compound	space group	case	measured	theory	remark	net spin moment [μ_B/atom]
hexagonal manganese telluride	P6_3/mmc	(11-20) in-plane biaxial strain of +3%, no out-of-plane cell relaxation	-	r2SCAN meta-GGA	-	0.00
orthorhombic MnFeCoNi9	Amm2	-	-	WC	-	1.14
rhombohedral KNa6VO6	R-3m	-	-	PBE+U	-	0.00
rhombohedral Fe3CoNi	R3m	-	-	DFT (PBEsol)	doubtful	1.65
hexagonal Fe2SbTe	P-6m2	-	-	DFT-LDA	-	0.58
hexagonal HfCrN2	P-6m2	-	-	DFT (PBE)	-	0.43
orthorhombic MnGeTe2	Pmmm	-	-	DFT (PBEsol)	-	0.00
monoclinic iron oxychloride	P2/c	-1.5% uniaxial deformation along [100]	-	DFT (PBE)	-	0.00
tetragonal CoAuPb4	I422	-	-	DFT (PBEsol)	-	0.23
spinel ZnCr2S4	Fd-3m	-1% uniaxial strain along [001]	unstrained ZnCr2S4 (Fd-3m): saturation moment per atom 0.8571 μB (single crystal, in a saturating field, 1.5 K, pulsed-field magnetisation)	DFT (PBE)	-	0.86
trigonal WVS2Te2	P3m1	(0001) in-plane biaxial strain of +4.5%	-	DFT-LDA	-	0.10
H2MnO2	C2/m	-	-	PBE0	-	0.00